| formula | space group | system | functional | average volume per atom [Å^3/atom] | experimental value |
|---|---|---|---|---|---|
| Nb3Zr2N5 | R-3m, #166 | - | PBE | 11.3 | - |
| NiCoO2 | R-3m, #166 | - | rigid-ion Morse (force field) | 9.4 | - |
| TlSe-type InTlS2 | - | - | r2SCAN | 26.1 | InTlS2 (P63/mmc): volume 23.43 Å³/atom (diffraction) |
| PdCoMn2 | P4/mmm, #123 | - | PBEsol | 12.8 | - |
| Nb2TaC3 | Immm, #71 | -2.25% [001] uniaxial strain | PBEsol | 10.8 | - |
| CoBr2 | P-3m1, #164 | NSP calculation | LDA | 18.9 | - |
| Al3In2YSc3N9 | P31m, #157 | - | SevenNet-0 (machine-learned potential) | 11.3 | - |
| Ni3FeAgLiO8 | R3m, #160 | - | PBEsol | 9.9 | - |
| WC-type NbN | P-6m2 | - | r2SCAN | 10.9 | volume 10.44 Å³/atom (diffraction) |
| Au3Cu3Sn5In | P3m1 | - | PBEsol | 20.3 | - |
| Ta3LuO9 | P2_1/m, #11 | under biaxial strain of -0.75% in the (100) plane | r2SCAN | 12.1 | - |
| GeSiO4 | P2_1/c, #14 | +1.5% [001] uniaxial strain | rigid-ion Morse (force field) | 8.9 | - |
| Ge4SSe2Te | Pm, #6 | +1% [010] uniaxial strain | rev-vdW-DF2 | 24.2 | - |
| GaCa4LiAs4 | Cm, #8 | +0.8% [001] uniaxial strain | PBE | 24.6 | - |
| HfSe2 | P2_1/c, #14 | under biaxial strain of +2% in the (100) plane | PBE | 24.4 | - |
| SnSiGe2 | Cm, #8 | under biaxial strain of +1% in the (001) plane | GFN1-xTB (tight binding) | 25.5 | - |